We ran BEEF-vdW on CuAgB2Se4 (I-4) (+1.5% biaxial strain in the (001) plane) and found that its mean atomic volume is 19.0 Å³ per atom.
When UIrSb (uranium iridium antimonide) (F-43m) is calculated with DFT (r2SCAN), the C12 is 94.64 GPa, the C44 is 33.21 GPa, the largest on-site spin moment is 2.034 μ_B, the Poisson's ratio (Voigt–Reuss–Hill average) is 0.359, the vL (polycrystal) is 3.815 km s⁻¹ and the S-wave velocity of the polycrystalline material is 1.789 km s⁻¹.
When Sc5Ge3 (scandium germanide) (P63/mcm) is calculated with DFT (PBEsol), the density of states within about 0.4 eV of the Fermi energy is 0.671 states/eV per atom.
When intermetallic AgTi4 (R-3m) is calculated with hybrid DFT (HSE06), the calculated Eg is 0.00 eV.
When intermetallic MnIrCoSn (F-43m) is calculated with DFT (PBEsol), the C12 is 184.7 GPa, the C44 is 107.7 GPa, the largest on-site spin moment is 3.446 μ_B, the Poisson's ratio (Voigt–Reuss–Hill average) is 0.353, the vL (polycrystal) is 4.898 km s⁻¹ and the S-wave velocity of the polycrystalline material is 2.335 km s⁻¹.
When Ba2SbSnAs (P21/m) is calculated with hybrid DFT (HSE06), the calculated lowest direct bandgap is 0.740 eV.
We ran r²SCAN+rVV10 on C10H18Br2N4S2Sn (P-1) (+2.4% uniaxial strain along [010]) (remark: doubtful: the cells may differ in a second way, such as a distortion that only some of them made, so their differences needn't come from the stated change) and found that its electron effective mass is 2.44 m0.
When intermetallic Nb3Mn5Co3Zn (P3m1) (+1.5% uniaxial strain along [0001]) is calculated with DFT (PBEsol), the a-axis lattice constant is 4.678 angstrom, the c lattice constant is 7.792 angstrom, the D_calc is 8.947 g cm⁻³, the avg. NN distance rNN is 2.442 angstrom, the shortest Zn–neighbor distance in the first coordination shell is 2.737 angstrom and the largest Zn–ligand distance in the first coordination shell is 2.857 angstrom.
We ran DFT (r2SCAN) on CuAs3O8 (C2/m) and found that its mean atomic volume is 13.0 Å³ per atom.
When tantalum dioxide (TaO2) (P21/c) is calculated with DFT-LDA (remark: doubtful: it includes the strain energy of another functional's geometry), the E_f is -2.99 eV per atom.
We ran r²SCAN+rVV10 on intermetallic Ag2CuSn (Fm-3m) and found that its mean atomic volume is 17.2 Å³ per atom.
When CoZn (Pmmn) (on the lattice of PdZn) is calculated with HISS, the calculated Eg is 0.00 eV.
We ran hybrid DFT (HSE06) on Ti2RuNiBi2 (I-42d) and found that its D_calc is 9.806 g cm⁻³, its avg. NN distance rNN is 2.593 angstrom, its a-axis lattice constant is 6.117 angstrom, its c lattice constant is 12.19 angstrom and its mean bond length between the Bi site and its 10 nearest neighbours is 2.893 angstrom.
When intermetallic Ti2CoCu (I4/mmm) is calculated with DFT (r2SCAN), the net magnetization is 0.30 μB per atom.
When intermetallic YZnSn2 (P4/nmm) is calculated with PET-OMAD-S (machine-learned potential), the mean atomic volume is 22.4 Å³ per atom.
When C2CuN2Se2 (C2/m) is calculated with rVV10, the density of states within about 0.4 eV of the Fermi energy is 0.292 states/eV per atom, the spin polarization ratio near the Fermi energy is -0.67 % and the largest on-site spin moment is 0.110 μ_B.
When intermetallic CrSn2 (P6222) (+1.5% biaxial strain in the (0001) plane) is calculated with DFT (r2SCAN) (remark: doubtful), the mean atomic volume is 22.9 Å³ per atom. When unstrained CrSn2 (Fddd) is measured, the volume is 19.68 Å³/atom (diffraction).
When Zr3NiO (zirconium nickel oxide) (Cmcm) (-1% biaxial strain in the (001) plane) is calculated with DFT (r2SCAN), the largest Zr–ligand distance in the first coordination shell is 2.325 angstrom and the lattice strain perpendicular to the (001) planes is 0.738 %.
When MgCd2HgTe4 (P3m1) (P3m1 order with 30% unlike pairs) is calculated with DFT (r2SCAN), the mean atomic volume is 35.0 Å³ per atom.
We ran DFT (PBEsol) on BaAgPO4 (P-421m) and found that its photon energy at which the absorption coefficient reaches 10 μm⁻¹ is 4.871 eV, its reflectance R at λ = 589 nm is 9.027 %, its n at 589 nm is 1.859, its k at 589 nm is 0.000, its n at 193 nm is 1.996 and its k at 193 nm is 0.623.
We ran BLYP on K2CoTe2 (Ibam) (spins alternating (010) planes) and found that its density of states within about 0.4 eV of the Fermi energy is 0.763 states/eV per atom and its largest on-site spin moment is 2.055 μ_B.
We ran DFT (r2SCAN) on Ti2Rh4Ni2B (I4/mmm) and found that its C33 is 333.7 GPa, its C44 is 90.29 GPa, its Poisson's ratio (Voigt–Reuss–Hill average) is 0.327, its vL (polycrystal) is 6.224 km s⁻¹, its S-wave velocity of the polycrystalline material is 3.154 km s⁻¹ and its θD^el is 452.2 K.
We ran DFT-LDA on Ag2GeS3 (Cmc21) and found that its electron effective mass is 0.12 m0.
When Cs2CuTlF6 (cesium copper thallium fluoride) (Fm-3m) is calculated with AM05, the density of states within about 0.2 eV of the Fermi energy is 0.372 states/eV per atom, the spin polarization ratio near the Fermi energy is -46.98 % and the largest on-site spin moment is 0.809 μ_B.